First-principles data

According to DD-r²SCANH, AlBN<sub>2</sub> [P3m1] (at 5 GPa) has a theoretical E<sub>g</sub> (direct) of 7.481 eV.
At the PET-MAD-S 1.6 (machine-learned potential) level, Cs<sub>2</sub>CaI<sub>3</sub>Cl [Immm] shows a mean atomic volume of 46.5 Å³ per atom.
At the DFT (PBEsol) level, ordered BaMgAl<sub>2.5</sub>Ga<sub>0.5</sub> [C222] (remark: doubtful: it relaxed to a cell whose proportions differ from the given one's by over 8%) shows a formation energy per atom of -0.22 eV per atom.
According to DFT (PBEsol), BaCdO<sub>2</sub> [Pnma] (remark: without LO-TO splitting) has a highest-frequency Γ mode without LO–TO splitting of 473 cm-1.
According to HSE06+D3(BJ), ZrSnS2Te2 [P3m1] has a lowest Γ-point phonon frequency excluding acoustic modes (imaginary reported as negative) of 30.84 cm-1.
At the r²SCAN+SOC level, TaNb3C4 [Pm-3m] shows a density of states N(E) averaged over approximately E<sub>F</sub> ± 0.2 eV of 0.347 states/eV per atom.
At the optB88-vdW level, Rh<sub>2</sub>CuAl<sub>5</sub> [Pm] shows a density of states N(E) averaged over approximately E<sub>F</sub> ± 0.2 eV of 0.273 states/eV per atom.
At the DFT (PBEsol) level, Cl6 Na2 Ru1 [R-3, #148] (keeping the Na2RuBr6 lattice) shows a density of states N(E) averaged over approximately E<sub>F</sub> ± 0.2 eV of 0.757 states/eV per atom, a spin polarization around the Fermi energy of -100 % and a largest single-site spin moment (m<sub>max</sub>) of 1.520 μ_B.
At the HISS+SOC level, YScGe [P4/nmm] shows a mean atomic volume of 23.1 Å³ per atom.
According to mTASK, ordered Mg<sub>0.25</sub>Zn<sub>0.75</sub>SiAs<sub>2</sub> [P1] has an electron band mass of 0.33 m_0.
According to HSE06 hybrid DFT, WZn<sub>2</sub>Ga [P4/mmm] has a C13 of 133.5 GPa, a C33 of 187.2 GPa, a C44 of 95.78 GPa and a polycrystalline Poisson's ratio ν (Hill average) of 0.317.
At the r2SCAN meta-GGA level, Sc<sub>2</sub>O<sub>2</sub>S (scandium oxysulfide) [C2/c] shows a B<sub>0</sub> of 143 GPa.
According to rVV10, ZnSbO2F [P21/m] has a mass density of 5.555 g/cm³, an average nearest-neighbour interatomic distance of 2.017 Å, a length of lattice vector a of 4.966 Å, a cell parameter along the b axis of 3.941 Å, a unit-cell parameter c of 7.277 Å and a ∠(a, c) of the conventional cell of 91.00 °.
According to LC-ωPBE, ordered In<sub>0.5</sub>Al<sub>0.5</sub>As<sub>0.25</sub>Sb<sub>0.75</sub> [P3m1] has a theoretical E<sub>g</sub> of 4.75 eV.
According to r2SCAN meta-GGA, ZnTe (zinc telluride) (at 6 GPa) has a mean atomic volume of 25.9 Å³ per atom. Experiment gives ZnTe (F-43m) at ambient pressure a volume of 28.22 Å³/atom (diffraction).
According to DFT (PBEsol), LaNi<sub>2</sub>B<sub>2</sub> [C2/c] has a lowest Γ-point phonon frequency excluding acoustic modes (imaginary reported as negative) of 107.3 cm-1, a λ<sub>ep</sub> of 0.518 and an electron mean free path λ (300 K) of 3.355 nm.